Simulation summary

Mn2CoNi in P4/mmm
functional: PBE
enthalpy of formation: -0.04 eV/atom

WSe2 in P42/mnm
functional: r2SCAN
enthalpy of formation: -0.12 eV/atom
experimental value: WSe2 (P63/mmc): formation enthalpy -185.3 kJ/mol, or -0.6402 eV/atom (298 K)

tetragonal intermetallic TlInBi₂ in P4/mmm, tetragonal
functional: SCAN
enthalpy of formation: 0.07 eV/atom

trigonal In₂GaN₃ (indium gallium nitride) in P3m1, trigonal
functional: MACE-MPA-0 (machine-learned potential)
enthalpy of formation: -0.08 eV/atom

cubic SnS₂ (tin sulfide) in Fd3̄m, cubic
functional: PET-OMat-S+D3(BJ) (machine-learned potential)
enthalpy of formation: -0.55 eV/atom
experimental value: SnS2 (berndtite, P-3m1): formation enthalpy -40 kcal/mol

rhombohedral Cd₂Hg₃S₃Se₂ in R3m, rhombohedral
functional: LDA
remark: doubtful: it includes the strain energy of another functional's geometry
enthalpy of formation: -0.36 eV/atom

rhombohedral HfNb₃WC₅ (hafnium niobium tungsten carbide) in R3m, rhombohedral
functional: PET-MAD-S 1.6 (machine-learned potential)
enthalpy of formation: -0.62 eV/atom

tetragonal KScHf₂O₆ (potassium scandium hafnium oxide) in P4/mmm, tetragonal
functional: PBEsol
enthalpy of formation: -3.03 eV/atom

rhombohedral intermetallic W₄CoAg in R3̄m, rhombohedral
functional: PET-OMat-S (machine-learned potential)
enthalpy of formation: 0.78 eV/atom

trigonal LiSrLaHf₃O₉ in P3m1, trigonal
functional: PBE
enthalpy of formation: -3.25 eV/atom

TiSn3S6Se2 in Cm
functional: PBE
remark: doubtful: it includes the strain energy of another functional's geometry
enthalpy of formation: -0.50 eV/atom

tetragonal Hg₅Se₄Te in I4̄m2, tetragonal
functional: r²SCAN+D4
remark: doubtful: it includes the strain energy of another functional's geometry
enthalpy of formation: -0.21 eV/atom

hexagonal NbC (niobium carbide) in P6̄m2, hexagonal
functional: TPSS
remark: doubtful: it includes the strain energy of another functional's geometry
enthalpy of formation: -0.27 eV/atom
experimental value: NbC (Fm-3m): formation enthalpy -141 kJ/mol

orthorhombic W₂O₃Te₃ in Cmmm, orthorhombic
functional: r2SCAN
remark: doubtful: it includes the strain energy of another functional's geometry
enthalpy of formation: -0.89 eV/atom

AlIn3Sb4 in Cm
functional: PET-OMat-S (machine-learned potential)
enthalpy of formation: -0.11 eV/atom

rock-salt HgS in Fm-3m
functional: PET-OMat-S (machine-learned potential)
remark: doubtful: it includes the strain energy of another functional's geometry
enthalpy of formation: 0.05 eV/atom
experimental value: HgS (phase not stated): formation enthalpy -13.9 kcal/mol (298 K)

tetragonal CaRu₂P₂ (calcium ruthenium phosphide) in I4/mmm, tetragonal
functional: PET-OMat-S (machine-learned potential)
enthalpy of formation: -0.91 eV/atom

cubic Cs₂RbBiF₆ (cesium rubidium bismuth fluoride) in Fm3̄m, cubic
functional: PET-MAD-S 1.6 (machine-learned potential)
enthalpy of formation: -2.85 eV/atom

tetragonal PbZrO₃ (lead zirconium oxide) in P4mm, tetragonal
functional: PBEsol
remark: doubtful: it includes the strain energy of another functional's geometry
enthalpy of formation: -2.54 eV/atom

IrCoCu4Al6 in P2/m
functional: PBEsol
enthalpy of formation: -0.28 eV/atom

orthorhombic Bi₂RuAlO₆ (bismuth ruthenium aluminum oxide) in Pmm2, orthorhombic
functional: r2SCAN
remark: doubtful: it includes the strain energy of another functional's geometry
enthalpy of formation: -1.60 eV/atom

Mg6SSe5 in P3m1
functional: vdW-DF-cx
enthalpy of formation: -1.35 eV/atom

orthorhombic HfZrGe₂O₈ in Pmm2, orthorhombic
functional: MACE-MPA-0 (machine-learned potential)
remark: doubtful: it includes the strain energy of another functional's geometry
enthalpy of formation: -2.48 eV/atom

tetragonal ScBiO₂S in I4mm, tetragonal
functional: revPBE
enthalpy of formation: -1.88 eV/atom

MgCdCl₄ (magnesium cadmium chloride), freestanding sheet
functional: PBE
enthalpy of formation: -1.49 eV/atom

tetragonal SrZrO₂Se in P4/mmm, tetragonal
functional: MACE-MPA-0 (machine-learned potential)
enthalpy of formation: -2.59 eV/atom

rhombohedral Sc₂InGaO₆ (scandium indium gallium oxide) in R3, rhombohedral
functional: PBE
enthalpy of formation: -2.57 eV/atom

λ-MnO₂
functional: LDA
enthalpy of formation: -1.82 eV/atom
experimental value: MnO2 (pyrolusite, β, P42/mnm): formation enthalpy -520.03 kJ/mol, or -1.7966 eV/atom

hexagonal intermetallic CaFeGa₉ in P6₃/mmc, hexagonal
functional: PBE
enthalpy of formation: -0.19 eV/atom

InGaAsBi in R3m
functional: PET-OMAD-S (machine-learned potential)
enthalpy of formation: -0.07 eV/atom

Sr2ScTaO6 in Pmm2
functional: MACE-MPA-0 (machine-learned potential)
enthalpy of formation: -3.30 eV/atom

trigonal Y₂S₂Se in P3̄m1, trigonal
functional: PBE+D3(BJ)
enthalpy of formation: -1.65 eV/atom